crystal; symmetry; case; functional; remark; result; lab value
PtTe2; P63mc; -; MACE-MPA-0 (machine-learned potential); doubtful: it includes the strain energy of another functional's geometry; formation energy -0.41 eV/atom; PtTe2 (P-3m1): formation enthalpy -81 kJ/mol (powder, 298.15 K, calorimetry)
BaAg2VTeS2Se; P1; -; GGA-PBEsol; -; volume 25.4 Å³/atom; -
CoNi2Zn; P4/mmm; -; MS2; -; "density of states within about 0.2 eV of the Fermi level 0.663 states/eV per atom; mean Fermi velocity 3.656 10⁵ m/s; spin polarisation near the Fermi level -52.36 %; largest spin moment on one atom 1.976 μB"; -
Sr2CrNbO6; C2/m; opposite spins on successive (010) layers; mTASK; -; net magnetic moment 0.00 μB/atom; -
MnPt2Ni3; Pmmm; external pressure of 4 GPa; MS2; -; calculated band gap 0.00 eV; -
YTiPd6; Pmm2; -; GGA-PBEsol; -; formation energy -0.68 eV/atom; -
scheelite-type LuVO4; -; +2% [110] uniaxial strain; r²SCAN; -; "onset of strong absorption (10 per μm) 3.401 eV; reflectance at 589 nm 18.44 %; refractive index at 589 nm 2.506; extinction coefficient at 589 nm 0.000; refractive index at 193 nm 2.132; extinction coefficient at 193 nm 1.275"; -
MgCr3VS8; R3m; -; mTASK; -; net magnetic moment 0.69 μB/atom; -
BaMn2As2; I4/mmm; -; GGA-PBEsol; -; volume 20.9 Å³/atom; -
MgCd2Zn4Te7; R3m; -; AK13; -; mean electron effective mass 0.19 m_e; -
PtCo3Ga4; R3; spins ferromagnetic; r²SCAN; -; "lattice constant a 6.660 Å; lattice constant c 8.152 Å; density 10.35 g/cm³; mean distance to the nearest neighbour 2.406 Å"; -
Ta2W3Mo2; R-3m; under biaxial strain of -2% in the (0001) plane; GGA-PBEsol; -; volume 15.8 Å³/atom; -
ZnSnN2; R3m; -; r²SCAN; -; volume 13.6 Å³/atom; -
ordered NbS0.5Se0.5Te; P3m1; ordering with P3m1 symmetry, 31% of pairs unlike; rev-vdW-DF2; -; calculated band gap 0.00 eV; -
CaMgPd2Si2; P-3m1; -; PET-OMat-S (machine-learned potential); -; formation energy -0.68 eV/atom; -
Pd3Te2; Cmcm; -; rSCAN; -; density of states within about 0.2 eV of the Fermi level 0.559 states/eV per atom; -